Simulation summary

## Li6UO6 (space group R-3m), +3% biaxial strain parallel to (0001)
PBEsol results
volume: 11.9 A^3/atom
expt.: unstrained Li6UO6 (R-3m): volume = 11.35 Å³/atom (diffraction)

## AlMnSb2O8 (space group Cmmm)
r2SCAN results
volume: 10.7 A^3/atom

## C6H4N2O (space group P21/c), under 1 GPa
r2SCAN+D3(BJ) results
volume: 9.6 A^3/atom
expt.: C6H4N2O (P21/c) at ambient pressure: volume = 10.66 Å³/atom (295 K, diffraction)

## Y3SiN (space group Cmcm), +0.5% biaxial strain in the (001) plane
PBEsol results
volume: 20.3 A^3/atom

## Ta4Pt5Pd (space group P4/mmm)
PBEsol results
volume: 15.7 A^3/atom

## Ru2FeAl (space group Fm-3m), +0.8% biaxial strain parallel to (110)
PBEsol results
remark: not the ground state
volume: 13.0 A^3/atom

## YFeGa (space group P4/nmm)
rMS-RPBEl results
volume: 19.1 A^3/atom

## MgZnLa2Sn2 (space group Immm)
SOGGA results
volume: 26.2 A^3/atom